- V3Ni (Pm-3n), +1.2% biaxial strain in the (001) plane: DFT (r2SCAN) density of states within about 0.2 eV of the Fermi energy 1.391 states/eV per atom, mean in-plane normal stress in the tension-positive convention 5.111 GPa
- Co2Ni3Al3 (Amm2), at 7.5 GPa: SevenNet-0 (machine-learned potential) (remark: doubtful: it relaxed to a cell whose proportions differ from the given one's by over 8%) cell volume per atom 11.2 A^3/atom
- K2PdH6 (Fm-3m): DFT-LDA isotropic shear modulus μ (Hill approximation) 10.00 GPa, VRH-averaged elastic modulus E 25.80 GPa, C11 32.92 GPa, C12 14.36 GPa, C44 10.51 GPa
- Mo3Se4Te2 (P3m1), at 2 GPa: HSE06+D3 cell volume per atom 21.2 A^3/atom
- LaNiNb2O7F (P4/mmm): MACE-MPA-0 (machine-learned potential) B0 119 GPa
- Hf4CoSe8 (C2/m): HISS maximum local spin moment 1.960 Bohr magnetons
- NdMgPO (R-3m), +1.6% biaxial strain in the (11-20) plane, other dimensions held: hybrid DFT (HSE06) calculated bandgap 2.40 eV
- LiMnBi (P4/nmm): DFT (PBEsol) (remark: not the ground state) ρ 6.543 g/cm3, avg. NN distance rNN 2.806 Å, a-axis lattice constant 4.516 Å, unit cell dimension c 6.742 Å, Bi-site bond length averaged over the 8 nearest neighbours 2.818 Å
- Cu4Ge2Se3S3 (Pmm2), Pmm2 order with 50% unlike pairs: OFR2 calculated bandgap 0.00 eV
- wurtzite CdTe (P63mc): DFT (PBEsol) me* 0.06 m₀; vs experiment: CdTe (F-43m): electron mass = 0.11 m_e (298 K)
- C6H4F8N2O6 (P-1), -0.5% uniaxial strain along [100]: DFT-LDA calculated bandgap 4.27 eV
- BaLa2Ir (R-3m), on the lattice of BaLa2Co: DFT (PBEsol) avg. NN distance rNN 3.110 Å, Ir-site bond length averaged over the 6 nearest neighbours 2.803 Å
- CaNiSi2 (P63/mmc): DFT (r2SCAN) B0 91 GPa
- Ag3Co3Al (R3m): DFT (PBEsol) formation energy per atom 0.21 eV per atom
- HfTa2C (Cmmm), +1% uniaxial strain along [100]: DFT (r2SCAN) a-axis lattice constant 4.841 Å, cell length b 8.642 Å, unit cell dimension c 3.082 Å, ρ 14.23 g/cm3, avg. NN distance rNN 2.209 Å, minimum distance from Ta to its nearest neighbors 2.139 Å
- InScPt2Ga2 (P-3m1): r2SCAN-L cell volume per atom 17.6 A^3/atom
- ReSTe (F-43m), +1.5% uniaxial strain along [110]: PET-OMAD-S (machine-learned potential) cell volume per atom 21.2 A^3/atom; vs experiment: unstrained ReSTe (F-43m): volume = 21.19 Å³/atom (diffraction)
- Mn8V3CrIr4 (Pm-3m): DFT (PBEsol) (remark: doubtful) cell volume per atom 12.8 A^3/atom
- BeAg2SnSe4 (I-42m), +1% biaxial strain in the (001) plane: SCAN+rVV10 (remark: doubtful: the gap is so narrow that the bands may be crossed or inverted) calculated bandgap 0.02 eV
- α-CF4 (C2/c), at 0.5 GPa: HSE06+D3 (remark: doubtful: two programs disagree under rVV10) a-axis lattice constant 8.378 Å, cell length b 4.208 Å, unit cell dimension c 8.188 Å, relative volume variation -6.152 %; vs experiment: CF4 (C2/c): a = 8.435, b = 4.32, c = 8.48 Å (diffraction, on the paper's own axes)
- HfZrCo2Pt2Zn2 (P-4m2), on the lattice of HfZrCo2Ni2Zn2: PBEsol+DMFT largest local d moment surviving at long times in the paramagnet 0.472 Bohr magnetons, maximum equal-time d-shell moment 1.424 Bohr magnetons, quasiparticle mass renormalisation 1.627
- V2CoNiSi2 (P-4m2), +1% biaxial strain in the (001) plane: AM05 density of states within about 0.2 eV of the Fermi energy 1.085 states/eV per atom, maximum local spin moment 0.001 Bohr magnetons
- cubic Laves phase YCo2 (Fd-3m), +1.6% biaxial strain in the (111) plane: DFT (PBEsol) cell volume per atom 14.8 A^3/atom; vs experiment: unstrained YCo2 (Fd-3m): volume = 15.65 Å³/atom (diffraction)
- SrPb4Se4S (Immm), -3% biaxial strain in the (100) plane: hybrid DFT (HSE06) longest Se bond length in the first coordination shell 3.087 Å, strain component in the direction normal to (100) 2.292 %
- LiGaO2 (R-3m): DFT (PBEsol) cell volume per atom 10.8 A^3/atom; vs experiment: LiGaO2 (Pna21): volume = 10.75 Å³/atom (diffraction)
- Pb2BO3Br (P321): hybrid DFT (HSE06) B0 31 GPa
- K2LiBi (Cmcm): DFT (PBEsol) formation energy per atom -0.43 eV per atom
- Sn3HfSSe7 (Cm), +0.5% uniaxial strain along [010]: r2SCAN+rVV10 calculated minimum direct band gap 0.659 eV
- TiP-type HfAs (P63/mmc), +3% biaxial strain in the (0001) plane: PET-OMat-S (machine-learned potential) strain energy Es 17.00 meV per atom, mean in-plane normal stress in the tension-positive convention 4.478 GPa
- HfZrSiGe (P21/m): DFT (r2SCAN) formation energy per atom -0.85 eV per atom
- Pb2STe (R3m), R3m order with 38% unlike pairs: DFT (PBEsol) total energy minus that of the R-3m configuration in which 25% of pairs are unlike -0.502 meV per atom
- Li9Mg2CdO3 (P-3m1): OFR2 density of states within about 0.4 eV of the Fermi energy 0.394 states/eV per atom